Computed values

crystal	symmetry	case	theory	remark	result	lab value
SrCr4O7	C2/c	-	PBE+U	-	a 13.86 angstrom; unit cell dimension b 9.997 angstrom; length of lattice vector c 5.413 angstrom; β (conventional cell) 105.9 deg	-
Ga1 In1 N2	P3m1, no. 156	(0001) plane strained biaxially by +2%	PBEsol	-	a 3.421 angstrom; length of lattice vector c 5.434 angstrom; density 6.408 g/cm3; nearest-neighbor distance averaged over all atoms 2.007 angstrom; shortest bond length from Ga to its first coordination sphere 1.929 angstrom; largest Ga–ligand distance in the first coordination shell 2.053 angstrom	-
gallium monophosphide (GaP)	R-3m, no. 166	-	GFN1-xTB (tight binding)	-	wavenumber of the lowest-lying optical phonon at the Brillouin zone centre (negative if imaginary) 63.84 1/cm	-
CrGa2O4	Fd-3m	-	PBE	not the ground state	largest local spin magnetic moment μ_spin 2.962 Bohr magnetons	-
Ag1 Cu1 Ni4 Sn2	R-3m, no. 166	(0001) plane strained biaxially by +1.6%	PET-OMat-S (machine-learned potential)	-	mean atomic volume 14.3 A^3/atom	-
Al2 As3 In1	P3m1, no. 156	under uniaxial strain of +1.6% in the [0001] direction	GFN1-xTB (tight binding)	-	mean atomic volume 23.3 A^3/atom	-
AgZn2InSe4	Pm	-3.6% biaxial strain in the (001) plane	LDA	-	theoretical band gap 0.00 eV	-
Al1 Cu1	P4/mmm, no. 123	(001) plane strained biaxially by +1.5%	vdW-DF-cx	doubtful	strain-induced change in total energy 2.590 meV per atom	-
Ba2 O6 Sn1 Zr1	Fm-3m, no. 225	lattice parameters set to Ba2TiSnO6 values	PBEsol	-	nearest-neighbor distance averaged over all atoms 2.186 angstrom; mean bond length between the Zr site and its 6 nearest neighbours 2.032 angstrom	-
GaAlAsSb	I212121	-	PET-OMAD-S (machine-learned potential)	-	bulk modulus K 56 GPa	-
Hf1 N3 Zr2	P-3m1, no. 164	-	RPBE	-	density of electronic states g(E) within roughly 0.2 eV on either side of the Fermi level 0.295 states/eV per atom	-
hafnium(IV) silicate (HfSiO4)	Cmmm, no. 65	-	WC	-	reciprocal of the direction-averaged inverse hole effective mass 1.699 m0	-
CaMnFeP2	I-4m2	-	PBE	-	density of electronic states g(E) within roughly 0.2 eV on either side of the Fermi level 0.862 states/eV per atom	-
CuAu-ordered GaAlN2	P-4m2, no. 115	(110)-plane biaxial strain: +3%, cell clamped out of plane	PBEsol	-	wavenumber of the lowest-lying optical phonon at the Brillouin zone centre (negative if imaginary) 245.0 1/cm; ε_∞ (isotropic average) 5.419; polarization-averaged long-wavelength refractive index 2.328	Al0.5Ga0.5N (alloy, P63mc): electronic permittivity = 4.4 (film, in the basal plane, infrared ellipsometry)
As1 Cl1 Hg2	P3m1, no. 156	-	HSEsol	-	theoretical band gap 0.00 eV	-
AuSbS2	R-3m	-	RPBE	-	density of electronic states g(E) within roughly 0.2 eV on either side of the Fermi level 0.283 states/eV per atom; mean magnitude of the group velocity on the Fermi surface 6.949 10⁵ m/s	-